Q: What does DFT (PBEsol) give for ZrSiC$_{2}$ (space group P3m1, No. 156)?
A: The atomic volume is 13.2 Å3/atom.

Task: estimate the GW (G0W0@PBE) result for ZrSnS$_{4}$ (space group P-3m1, No. 164).
Answer: calculated minimum direct band gap 2.378 eV

In the lab, VNiSi (Pnma) shows a = 5.956 Å (powder, Guinier X-ray diffraction, on the paper's own axes).
Task: estimate the DFT (PBE) result for VNiSi (space group Pnma, No. 62).
Answer: cell length a 5.985 Å, lattice parameter b 3.534 Å and lattice parameter c 6.929 Å

Task: estimate the PET-MAD-S 1.6 (machine-learned potential) result for TaMo$_{2}$N$_{3}$ (space group P-3m1, No. 164) (P = 9 GPa).
Answer: atomic volume 10.1 Å3/atom

Task: estimate the r2SCAN+rVV10 result for Au$_{3}$InSn$_{4}$ (space group P-3m1, No. 164) (biaxial ε$_{∥}$ = -2.25%, (11-20) plane).
Answer: calculated band gap 0.00 eV

Q: What does DFT (PBE) give for CuPb$_{4}$Se$_{4}$S$_{4}$ (space group R3m, No. 160) (biaxial ε$_{∥}$ = +2.4%, (0001) plane)?
A: The N(E) within ~0.4 eV of E$_{F}$ is 0.581 states/eV per atom, the ΔE vs. the undeformed cell is 5.337 meV atom⁻¹ and the avg. in-plane stress (+ = tension) is 1.278 GPa.

Task: estimate the SCAN result for HfNbCN (space group P4/mmm, No. 123).
Answer: calculated band gap 0.00 eV

Q: What does DFT (PBE) give for cubic perovskite lanthanum aluminate (+2% biaxial strain in (001), no Poisson relaxation)?
A: The lowest zone-centre optic mode frequency (negative when imaginary) is 103.1 cm-1.

Task: estimate the PBE+U result for MgEuTl (space group Pnma).
Answer: largest atomic spin magnetic moment 6.770 μB

Task: estimate the DFT (PBEsol) result for InGaAl4N6 (space group P3m1) (+1.5% biaxial strain in the (0001) plane).
Answer: cell length a 3.233 Å, lattice parameter c 15.43 Å, density 4.474 g cm⁻³, average nearest-neighbor distance ⟨d$_{NN}$⟩ 1.921 Å, shortest N–neighbor distance in the first coordination shell 1.879 Å and distance from N to its farthest first-shell neighbor 2.069 Å

Q: What does DFT (PBEsol) give for Pt$_{4}$GeV (space group P-6m2, No. 187) (biaxial ε$_{∥}$ = +2.4%, (0001) plane)?
A: The N(E) within ~0.2 eV of E$_{F}$ is 0.881 states/eV per atom, the spin polarization near E$_{F}$ is 29.84 %, the largest atomic spin magnetic moment is 1.097 μB, the ΔE vs. the undeformed cell is 20.25 meV atom⁻¹ and the avg. in-plane stress (+ = tension) is 9.123 GPa.

Q: What does HSEsol give for a sheet of Bi2ScIn3Sb2Te12 (-1.5% biaxial strain in its plane) (remark: doubtful)?
A: The EA is 5.01 eV.